Calculated properties

HSE06 predicts that Pb3 S1 Te3 Zn1 (Amm2) has a theoretical widest band gap in the vicinity of the Fermi level of 1.161 eV and a theoretical energy gap between occupied and unoccupied states of 1.161 eV.
r2SCAN predicts that Cd1 F2(110) (P4_2/mnm) (film 10.8 angstroms in thickness) has a theoretical minimum direct band gap of 3.106 eV. Measurements on bulk Cd1 F2 (Fm-3m) find a smallest direct gap of 8.7 eV.
r2SCAN gives Au incorporated on the Mg sublattice (Au_{Mg}) (4-fold site) in Ag4 Mg6 Y1 (P-6m2) (1-in-18 replacement) an electronic density of states near the Fermi level (within about 0.4 eV) of 0.395 states/eV per atom.
PBEsol predicts that the (10-10) surface of Pt5Ni (P-62m) (8.1 Å film) has a γ_surf of 2.25 J/m^2.
r2SCAN predicts that Co1 Sn4(100) (P4/nbm) (film 9.3 angstroms in thickness) has a ⟨d_NN⟩ of 2.521 angstrom, a slab thickness d between the centres of the outermost atoms of 8.714 angstrom and a shortest nearest-neighbor distance of 2.470 angstrom.
optB88-vdW gives Zn substituting for Cu in Rh2CuSi (Fm-3m) (1 in 8) an electronic density of states near the Fermi level (within about 0.4 eV) of 0.384 states/eV per atom.
HSE06+D3 gives a 2D slab of Ga1 Sb1 Te3 (P2_1/m) (1-layer) a theoretical minimum direct band gap of 0.981 eV.
GAM predicts that Cu2 O5 Sr3(010) (Immm) (film 3.9 angstroms in thickness) has a CBM depth below vacuum of 3.62 eV.
r2SCAN gives C incorporated on the N sublattice (C_{N}) (next to 3 V and 3 Zr) in N5 Ti2 V1 Zr2 (R3m) (1-in-20 replacement) (remark: doubtful) an electronic density of states near the Fermi level (within about 0.4 eV) of 0.370 states/eV per atom.
r2SCAN gives Ga substituting for Al in Sc3AlO (Pm-3m) (1 in 8) a cell parameter a of 4.367 angstrom, a ⟨d⟩ from the doped site to its 12 NNs of 3.083 angstrom and a per-atom volume change ΔV/V_0 of -0.295 %.
r²SCAN+SOC predicts that Ta5 W1 (P4/mmm) has an electronic density of states near the Fermi level (within about 0.2 eV) of 1.095 states/eV per atom.
PBEsol gives B2 Co2 Tb1 (I4/mmm) (remark: not the ground state) a magnetic moment of 1.21 μ_B/atom.